compound & symmetry & case & theory & remark & result & measured \\
\hline
AlAs4Ga2In & Amm2 & - & r2SCAN meta-GGA & - & min. optical phonon freq. at Γ (imag. as negative) 50.62 1/cm & - \\
AlCu6Mg & Fm-3m & - & PET-OMat-S (machine-learned potential) & - & longitudinal wave velocity of the polycrystalline aggregate 5.200 km s⁻¹; isotropic aggregate VS 2.611 km s⁻¹; θD^el 372.6 K & - \\
Cd3PbSe4Sn2Te2 & C2 & - & HSE12s & - & volume per atom 27 A^3/atom & - \\
V2CuS4 & Imm2 & at 5 GPa & HSEsol & - & calculated energy band gap 0.0 eV & V2CuS4 (spinel, Fd-3m) at ambient pressure: band gap 0 eV (a metal, no gap) \\
AuNi5 & P4/mmm & - & DFT (PBEsol) & - & compression modulus 213 GPa & - \\
barium carbonate (BaCO3) & R32 & - & MS-PBEl & - & volume per atom 18 A^3/atom & BaCO3 (Pnma): volume 15.22 Å³/atom (diffraction) \\
BaNiSn3 & I4mm & - & DFT (PBEsol) & - & volume per atom 25 A^3/atom & - \\
Cl6CsNa2Y & R3 & - & r2SCAN+D3(BJ)-ATM & without LO-TO splitting & highest-frequency Γ mode without LO–TO splitting 271 1/cm & - \\